Calculated properties

1. TaSe2 in P63/mmc, sheet, 2 layers: PBE+D3(BJ) work function 5.40 eV; vs expt.: TaSe2 (P63/mmc): work function 5.5 eV (film, 4 layers, in-situ ultraviolet photoemission)
2. diamond cubic Si in Fd3̄m, No. 227, (111) slab, H-capped slab of thickness 9.5 Å: HSEsol ionization energy 5.24 eV
3. GaAl₄P₅ in I4̄, No. 82, (100) slab, d_slab = 4.3 Å: PBEsol ionization energy 5.78 eV
4. HfSnO4 in Pnc2, (010) surface, 7.3 Å film: PBE surface energy 1.74 J/m²
5. 3R-TaS₂, 2D slab, 2-layer-thick film: PBE+D3(BJ) cleavage energy 0.57 J/m²
6. NbMoN2 in P3m1, (11-20) surface, 7.3 Å film: PBE density of states within about 0.2 eV of the Fermi level 0.623 states/eV per atom
7. Mg₆P₃BrCl₂ in R32, No. 155: PBE electron effective mass 0.25 electron masses
8. GaAlNP in P3m1, No. 156, (112̄0) slab, d_slab = 7.0 Å: LDA theoretical smallest direct gap 1.183 eV
9. Cd₂ZnTe₃ in I4̄m2, No. 119, (100) slab, d_slab = 9.1 Å: HSE06@PBE theoretical band gap 2.09 eV
10. HfSSe in C2/m, No. 12, 2D slab, 2-layer-thick film: HSE06@PBE electron affinity 4.78 eV
11. PbSiGe₆ in Amm2, No. 38: GFN1-xTB (tight binding) density of states within about 0.4 eV of the Fermi level 0.122 states/eV per atom, shear modulus (Hill average) 26.25 GPa, Young's modulus (Hill average) 68.50 GPa, highest zone-centre vibration of the computed cell 251.9 cm⁻¹, Poisson's ratio (Hill average) 0.304, longitudinal speed of sound in a polycrystal 4.179 km/s
12. VO₂ in Pnma, No. 62, (010) slab, d_slab = 3.8 Å: PBE+U (remark: doubtful: it includes the strain energy of another functional's geometry) surface energy 0.43 J/m²
13. HfZr3Sn4Te16, sheet: LDA theoretical band gap 0.00 eV
14. VTiO4 in Cmmm: PBE volume 10.4 Å³ per atom
15. Sb2STe2 in R3m: PBE0@PBE theoretical band gap 1.09 eV
16. Ti₂NbAl₃ in P3̄m1, No. 164, (101̄0) slab, d_slab = 11.7 Å: PBE density of states within about 0.2 eV of the Fermi level 0.829 states/eV per atom
17. cristobalite-type GeO₂ in P4₁2₁2, No. 92: HSE06 theoretical band gap 5.13 eV; vs expt.: GeO2 (rutile, P42/mnm): band gap 4.68 eV
18. TiNbRu₂ in P4/mmm, No. 123, (110) slab, d_slab = 6.5 Å: PBE (remark: doubtful: it includes the strain energy of another functional's geometry) surface energy 2.34 J/m²
19. Hf₃SnGe₂Si₂O₁₆ in P1, No. 1: PBEsol volume 21.8 Å³ per atom
20. CdSnSeTe in R3m, No. 160, (112̄0) slab, d_slab = 6.4 Å: PBEsol mean distance to the nearest neighbour 2.716 Å, distance between the film's outermost nuclei 5.324 Å, shortest distance between two atoms 2.626 Å
21. ZrPCl in P3m1, No. 156, selenium substituting for chlorine (SeCl), doped at 1 in 9, biaxially strained by +0.8% in the (0001) plane: PBE+D3(BJ) lattice constant a 3.691 Å, lattice constant c 5.824 Å, mean distance from the doped site to its 3 nearest neighbours 2.724 Å, change in volume per atom -1.280 %
22. rutile HfO₂, (001) slab, d_slab = 11.2 Å: PBEsol surface energy 2.08 J/m²
23. cubic SrF2 in Fm-3m, In substituting for Sr, 1 in 8: SCAN net spin moment of the cell 1 μB, largest spin moment on one atom 0.487 μB
24. CsRbLiInCl₆ in F4̄3m, No. 216: revPBE electron effective mass 0.50 electron masses